HSE06-D3//r2SCAN+rVV10 predicts that Hf(NEtMe)4 adsorbed on bare β-Ga2O3(010) (intact molecule, surface coverage 0.49 nm^-2) (remark: not checked against measurements; partly dissociated, with a bond stretched by over 18%; the surface is metastable, as it has a lower form; a bond of the surface opens) has an energy of adsorption, negative when adsorption is favorable of -5.23 eV.
DFT-PBEsol gives wurtzite-type Al0.75Sc0.25N with boron substituted on 8.33% of the cation sites (stress-free, one Al32Sc12B4N48 SQS, homogeneous ferroelectric reversal along the path through the layered-hexagonal nonpolar reference) (remark: the same calculation in r2SCAN+rVV10 missed its lab check; real films switch at far lower fields) a theoretical intrinsic coercivity from the steepest slope of the polarization-reversal path, forward of 18.1 MV/cm and a backward-switching intrinsic E_c, from the steepest gradient of the energy–polarization path of 20.7 MV/cm.
PBEsol ΔSCF on r2SCAN+rVV10 geometries predicts that a surface O atom (bonded to H and Al; accepting an H bond from O; level with the surface's top heavy atom; one of 9 alike) of (3OH + H2O)/AlN(0001) with one adsorbate on each top-layer Al (remark: its lab check passed, but had no case like this; the slab has an unscreened polarization field; the surface is metastable, as it has a lower form) has an O 1s core ionization energy (vacuum-level reference, calibrated using one measured peak) of 536.28 eV.
r2SCAN with half a core hole predicts that an O atom (of a hydroxyl; neighbours Ga at 1.87 Å (which has 4 O), In at 2.22 Å (6 O); H at 0.980 Å; 0.98 Å from the defect) at interstitial H (charge +1; as a hydroxyl; nearest metals Ga at 2.4 Å, In at 2.7 Å, Ga at 2.8 Å, Zn at 2.9 Å and Ga at 2.9 Å) in amorphous InGaZnO4 with a low mass density of 5.53 g cm⁻³ (remark: such values missed their lab check; a learned potential made the glass) has an O K-edge absorption onset shift relative to the same atom without the defect of 1.98 eV and a defect-induced shift of the same atom's O K-edge absorption centroid of 1.10 eV.
binary-encounter-Bethe (BEB) theory on Hartree-Fock orbitals with an ωB97M-V threshold predicts that gaseous Ir(CO)(N2) (name: carbonyl(dinitrogen)iridium) (remark: not checked against measurements; Hartree-Fock's electronic state may differ from DFT's) has a total electron-impact ionization cross section at 10 eV of 0.274 Å², a total electron-impact ionization cross section at 12 eV of 1.07 Å², a total electron-impact ionization cross section at 15 eV of 2.38 Å², a total electron-impact ionization cross section at 20 eV of 4.33 Å², a total electron-impact ionization cross section at 30 eV of 7.67 Å² and a total electron-impact ionization cross section at 50 eV of 10.5 Å².
DFT-PBEsol gives orthorhombic V2B3 [Cmcm] (remark: not checked against measurements) a specific Sharvin conductance, (111) plane of 0.778 ×10¹⁵ S/m² and a ballistic conductance per area, mean over all planes of 0.748 ×10¹⁵ S/m².
HSE06 on r2SCAN+rVV10 geometries predicts that Ca/Hf co-doped rocksalt AlN with 25% Ca and 25% Hf on the cation sites (stress-free, Al24Ca12Hf12N48 SQS supercell, one configuration) (remark: the same calculation in r2SCAN+rVV10 missed its lab check) has a relative energy with respect to the wurtzite phase of 93.8 meV per formula unit.
RPBE//rev-vdW-DF2 predicts that CH3CCH adsorbed on the (110) facet of Mo3Si with Si as the terminating layer (remark: the same calculation in rev-vdW-DF2 missed its lab check) has an E_ad (negative = bound) of -1.38 eV and a formation energy with CH4(g) and H2(g) as reference states of 3.59 eV.
ωB97M-V/C-PCM//B3LYP-D4 predicts that the aqueous reaction NH2OH + Si(NH2)4 → NH3 + Si(NH2)3(ONH2) (undissociated molecules at 1 mol/L in pure water, no explicit solvent) (remark: checked against only a few measurements) has a ΔG at 25 °C of -39.5 kJ/mol.
rev-vdW-DF2 on r2SCAN+rVV10 geometries gives the reaction Hf-O + NH3 → Hf-NH2 + H-O of one molecule with one Hf-O bond in a-HfSiO4 (attack at the Hf of one HfO6 unit, on a typical 2.07 Å bond whose leaving O is linked to 1 Si and 2 Hf at 100° and 141° to it) (remark: not checked against measurements; a learned potential made the glass; the search is unsure in glasses with a metal) an encounter complex energy relative to the infinitely separated molecule and glass of -0.24 eV.
RPBE//rev-vdW-DF2 predicts that hexagonal Hf5Al3 [P63/mcm] (remark: has imaginary modes) has a Δ_fH at T = 298 K within the harmonic approximation of -0.297 eV atom⁻¹.
DFT-r2SCAN gives an O atom (bonded to 3 In; to 4 In without the defect; 2.80 Å from the defect) at an O vacancy (charge +2; the missing O was bonded to 2 In, 1 Ga and 1 Zn; nearest metals Ga at 2.1 Å, In at 2.4 Å, In at 2.5 Å, Zn at 2.7 Å and In at 3.0 Å) in amorphous In-Ga-Zn-O (In:Ga:Zn = 4:2:3) (remark: such values missed their lab check; a learned potential made the glass) a nuclear quadrupole coupling constant C_Q of ¹⁷O of 4.88 MHz and an EFG asymmetry parameter η of 0.49.
DFT-r2SCAN predicts that orthorhombic Mg2Au [Pnma] (c > a > b) has a unit cell dimension a of 6.037 angstrom, a unit-cell edge length b of 4.473 angstrom and a cell length c of 8.409 angstrom. Measurements on it find a = 6.114, b = 4.52, c = 8.256 Å (diffraction, on the paper's own axes).
r2SCAN + T-matrix and Boltzmann transport gives interstitial P in cubic BAs [F-43m] (charge -1, no free-carrier scattering, 1e20 defects/cm³) (remark: this method missed its lab check on dopants that give free carriers) a κ_L (300 K, boundary MFP 20 nm) of 16.4 W/(m K), a κ_L (300 K, boundary MFP 100 nm) of 37.5 W/(m K) and a κ_L (300 K, boundary MFP 1000 nm) of 66.9 W/(m K).
HSE06+rVV10 on r2SCAN+rVV10 geometries gives single Mn adatom on a free-standing pristine 1T-PtSe2 monolayer (remark: not checked against measurements; may not be converged; assumes that the spin changes freely) a permeation barrier across the sheet, referenced to the lowest-energy site of 1.77 eV.
rev-vdW-DF2 predicts that the reaction SiClI2* → SiClI* + I* on Si-terminated ZrSi2(021) (axes c < a < b) (remark: not checked against measurements) has a reaction energy at infinite separation of the adsorbed species of -0.95 eV.